rev-vdW-DF2 run on CuSiS3 (C2/m, monoclinic) finished: density of states within about 0.2 eV of the Fermi level = 0.569 states/eV per atom, spin polarisation near the Fermi level = -19.15 %, largest spin moment on one atom = 0.132 μB
DD-r²SCANH run on Na2K2SiO4 (C2/m, monoclinic) finished: computed smallest direct gap = 3.135 eV
PBEsol run on MgCa2TeO6 (C2/m, monoclinic) finished: computed band gap = 3.0 eV
PBEsol run on LaCuAl (P-62m) finished: elastic constant C33 = 121.5 GPa, elastic constant C44 = 51.72 GPa, Poisson's ratio (Hill average) = 0.304, longitudinal speed of sound in a polycrystal = 4.348 km/s, transverse speed of sound in a polycrystal = 2.308 km/s, elastic Debye temperature = 280.8 K
PBEsol run on Cs2HfF6 (Fm-3m) finished: Poisson's ratio (Hill average) = 0.337, longitudinal speed of sound in a polycrystal = 2.096 km/s, transverse speed of sound in a polycrystal = 1.041 km/s, elastic Debye temperature = 125.5 K
HSE06 run on ordered Mg3In0.5Al0.5 (Amm2, orthorhombic) finished: lowest optical phonon at the zone centre (negative if imaginary) = 72.64 cm⁻¹
r²SCAN+D3(BJ)-ATM run on zinc monoxide (I4/m, tetragonal) (remark: doubtful: it includes the strain energy of another functional's geometry) finished: formation energy = -1.5 eV/atom [experiment: ZnO (P63mc): formation enthalpy -83.17 kcal/mol (powder, 298 K, inactive, BET 0.5 m2/g)]
HSE06 run on hafnium(IV) silicate (I41/amd, tetragonal), +2% biaxial strain in the (110) plane, other dimensions held finished: computed band gap = 7.0 eV [experiment: unstrained HfSiO4 (amorphous): band gap 6.0 eV]
r2SCAN run on SnSi7 (P-43m) finished: density = 3.010 g/cm³, mean distance to the nearest neighbour = 2.400 Å, lattice constant a = 5.582 Å, mean distance from Si to its 4 nearest neighbours = 2.403 Å, mean distance from Sn to its 4 nearest neighbours = 2.530 Å
r²SCAN+D3(BJ) run on LiZn2AlO4 (I-42m) finished: static dielectric constant = 7
SG4 run on GaAl4N2P3 (I-4m2), +0.8% biaxial strain in the (001) plane finished: volume = 16 Å³/atom
r2SCAN run on La2O (Cmc21, orthorhombic) finished: volume = 26 Å³/atom
r²SCAN+D4 run on CsRbLi2Te2 (P4mm) finished: mean electronic relative permittivity = 4.188, long-wavelength refractive index (mean over directions) = 2.046, birefringence (extraordinary less ordinary index) = -0.081
PBEsol run on WC-type ruthenium monoboride, +1% biaxial strain in the (10-10) plane finished: density of states within about 0.2 eV of the Fermi level = 0.270 states/eV per atom, mean Fermi velocity = 6.683 10⁵ m/s, energy relative to the unstrained cell = 4.366 meV/atom, mean in-plane stress, positive in tension = 6.903 GPa
r2SCAN run on BaSiCl4F2 (I4/mmm) (remark: doubtful: the cell and its end members may not have kept one structure) finished: energy of mixing from BaSiF6 and BaSiCl6 in the Fm-3m structure = -17.31 meV/atom
PET-OMAD-S (machine-learned potential) run on HgInSbSe (R3m) (remark: without LO-TO splitting) finished: highest zone-center phonon = 191 cm-1
r2SCAN run on LiRbTeBr6 (P312, trigonal) finished: density = 3.508 g/cm³, mean distance to the nearest neighbour = 2.809 Å, lattice constant a = 7.046 Å, lattice constant c = 7.700 Å, mean distance from the Br site to its 2 nearest neighbours = 2.734 Å
DD-RSH-CAM run on delafossite YCuO2 (R-3m) finished: computed smallest direct gap = 5.015 eV, median energy of the optical transitions = 9.777 eV
PET-OMAD-S (machine-learned potential) run on AgNaS (P63/mmc, hexagonal) finished: volume = 20 Å³/atom
BLYP run on TaZr3C4 (Cmmm, orthorhombic) finished: volume = 13 Å³/atom
HSE06 run on AgF2 (P21/c), +0.5% biaxial strain in the (001) plane (remark: without LO-TO splitting) finished: highest zone-center phonon = 475 cm-1
r²SCAN-L run on In3N2As (P3m1, trigonal) finished: volume = 19 Å³/atom
PET-OMat-S (machine-learned potential) run on AgPN2 (I-42d, tetragonal) (remark: without LO-TO splitting) finished: highest zone-center phonon = 1040 cm-1
PBEsol run on Ga2Li2ScCa (P-3m1, trigonal), +1.5% biaxial strain in the (0001) plane (remark: without LO-TO splitting) finished: highest zone-center phonon = 388 cm-1
r2SCAN run on GaCa2SbO6 (C2/m, monoclinic) finished: electron effective mass = 0.41 m_e
PBEsol run on PdPtRhY (Pmmm, orthorhombic) finished: bulk modulus = 174 GPa
PBEsol run on ordered Hg0.5Mg0.5S0.75Se0.25 (Pmm2, orthorhombic) finished: computed band gap = 0.8 eV
r2SCAN run on In4CuNi2 (I4/mmm, tetragonal) finished: volume = 17 Å³/atom
PBEsol run on CoSb2-type iridium dinitride, -2.4% biaxial strain in the (010) plane finished: lowest optical phonon at the zone centre (negative if imaginary) = 183.2 cm⁻¹
HSE06 run on AlPtSr (P-62m, hexagonal) finished: computed band gap = 0.0 eV
PBEsol+DMFT run on NbO (P4/nmm) finished: largest lasting moment of a d shell in the paramagnet = 0.119 μB, largest instantaneous moment of a d shell = 1.582 μB, mass enhancement of the quasiparticles = 1.126
r2SCAN run on lonsdaleite-type elemental tin, -0.5% biaxial strain in the (0001) plane finished: volume = 35 Å³/atom [experiment: unstrained Sn (I41/amd): volume 27.06 Å³/atom (298 K, diffraction)]